BN (space group No. 216) (biaxially strained by +1% in the (111) plane, cell otherwise fixed) was studied in GW (G0W0@PBE), where its calculated smallest direct gap equals 10.82 eV. As measured, BN (hexagonal (h-BN), P63/mmc) has a smallest direct gap of 6.45 eV (film, doped, 300 K, photocurrent excitation spectroscopy).
AlSc2N3 (space group No. 156) was studied in PBEsol (remark: doubtful), where its hole mass (harmonic mean over directions) equals 2.656 m_e.
Within vdW-DF-cx, rosiaite (PbSb2O6) (pressurized to 6 GPa) is found to have a volume of 14 Å³ per atom. As measured, PbSb2O6 (P-31m) at ambient pressure has a volume of 14.49 Å³/atom (diffraction).
marcasite FeS2 (space group No. 58) ([001] axis strained uniaxially by +1.5%) was studied in PET-OMAD-S+D3(BJ) (machine-learned potential), where its mean lattice thermal conductivity at 300 K equals 69.32 W/(m K) and its mean lattice thermal conductivity at 300 K with a single isotope of each element equals 74.13 W/(m K). As measured, unstrained FeS2 (pyrite, Pa-3) has a thermal conductivity of 37.9 W/(m K) (273 K).